DFT results

the BiScS$_2$ (1 0 0) surface [No. 11] was studied in r2SCAN, where its E$_{vac}$ − E$_F$ equals 4.47 eV.
Mg$_2$NbN$_3$ [No. 15] was studied in r2SCAN, where its magnetization M equals 0.00 μ_B/atom.
In$_2$SnTe [No. 122] was studied in r2SCAN, where its K$_0$ equals 36 GPa.
Cs$_2$MgF$_4$ [No. 139] was studied in r2SCAN, where its formation enthalpy equals -3.34 eV per atom.
the ThPt$_2$Ge$_2$ (1 1 2) surface [No. 129] was studied in r2SCAN, where its specific surface energy equals 1.15 J/m².
ErFe6Al6(010) surface [Immm] was studied in r2SCAN, where its energy of fluorine adsorption with the regularized-restored SCAN (r²SCAN) functional equals -1.933 eV.
the ZrCuSiAs-type LaZnAsO (1 0 2) surface [No. 129] was studied in r2SCAN, where its non-dissociative H$_2$ adsorption energy with the r2SCAN functional equals -0.10 eV.
Within r2SCAN, Hf23TiN12 [Pmm2] is found to have an atomic volume of 15.2 A^3/atom.
Within the study of doping limits (r2SCAN, against HSE06's band edges), bismuth titanate [No. 9] is found to have an n-type doping limit below the CBM of 1.08 eV and a p-type doping limit above the VBM of 1.06 eV.
the Lu$_2$IrIn (3 1 1) surface [No. 225] was studied in r2SCAN (remark: perhaps lowered by a distortion), where its specific surface energy equals 1.09 J/m².
Cu$_2$CdSiSe$_3$S [No. 8] was studied in HSE06, where its calculated E$_{gap}$ equals 1.69 eV.
Within r2SCAN, Mg$_2$CdS$_3$ [No. 43] is found to have an atomic volume of 23.4 A^3/atom.
the Nd$_2$Rh$_4$In$_3$ (0 1 0) surface [No. 12] was studied in r2SCAN, where its E$_{vac}$ − E$_F$ equals 3.72 eV.
Within r2SCAN, yttrium(III) sulfate [No. 167] is found to have a depth of the hole polaron level of 2.69 eV and a stabilisation energy of the self-trapped hole relative to the delocalised hole of 1.061 eV.
TaIr8As23 [Pm] was studied in r2SCAN, where its shear modulus equals 88 GPa and its Young's modulus equals 219 GPa.
LaNiAg [No. 62] was studied in r2SCAN, where its K$_0$ equals 77 GPa.
Cu3MgV4O14 [P1] was studied in r2SCAN+U, where its formation enthalpy equals -2.01 eV per atom.
Within r2SCAN, K$_2$GeAs$_2$ [No. 72] is found to have a K$_0$ of 22 GPa.
Within r2SCAN+rVV10, wolframite-type scandium tantalate [No. 13] is found to have a shear modulus of 80.1 GPa and a Young's modulus of 211 GPa.
Within r2SCAN, BaZn(SeO$_3$)$_2$ [No. 14] is found to have a calculated density of 4.29 g/cm3, a signed distance to the hull of all other phases (positive above) of 39 meV/atom and a crystal binding energy relative to isolated atoms of 4.15 eV per atom.
The (011) surface of Fe5Ni6Ge [Immm] was studied in r2SCAN, where its E$_{vac}$ − E$_F$ equals 4.51 eV.
The neutral Vac$_\text{Cu}$ defect in Cu$_3$InTe$_4$ [No. 115] (Cu-rich conditions) was studied in r2SCAN+rVV10, where its E$_f$ equals 0.64 eV.
the Bi$_5$Ir$_2$O$_{12}$ (1 0 -1) surface [No. 12] was studied in RPBE, where its E$_{ads}$(H) from RPBE equals -0.90 eV.
Within r2SCAN+rVV10, ZnInAsTe [No. 31] is found to have a K$_0$ of 55 GPa.
ZrNiAl [No. 189] was studied in r2SCAN, where its magnetization M equals 0.00 μ_B/atom.
the ScMnSi (30-31) surface [No. 189] was studied in r2SCAN, where its specific surface energy equals 1.80 J/m².
Within r2SCAN, the Cu$_\text{i}$ defect in ordered Cd$_{0.6}$Zn$_{0.4}$Te$_{0.2}$Se$_{0.8}$ [No. 44] is found to have a ΔV on adding one Cu atom of 17.4 Å3 and a change in total magnetization of the cell upon insertion of one Cu atom of 0.00 μB.
Within r2SCAN, the TiRhSi (0 1 3) surface [No. 62] is found to have a specific surface energy of 2.30 J/m².
ordered Mg$_{0.5}$Zn$_{0.5}$O [No. 156] was studied in the study of doping limits (r2SCAN, against HSE06's band edges), where its n-type doping limit below the CBM equals -1.18 eV, its p-type doping limit above the VBM equals 0.32 eV and its doping limit (lesser of n-type and p-type) equals -1.18 eV.
Within r2SCAN, CuAlTe2 [I-42d] is found to have a calculated density of 5.24 g/cm3, a signed distance to the hull of all other phases (positive above) of -37 meV/atom and a crystal binding energy relative to isolated atoms of 3.43 eV per atom. Experimentally, it has a density of 5.47 g/cm³ (chalcopyrite, 298 K).
TiNb2Si6 [C222] was studied in r2SCAN, where its magnetization M equals 0.00 μ_B/atom.
Rh$_2$Ge [No. 62] was studied in r2SCANh, where its atomic volume equals 13.8 A^3/atom. Experiment gives it a volume of 13.73 Å³/atom (diffraction).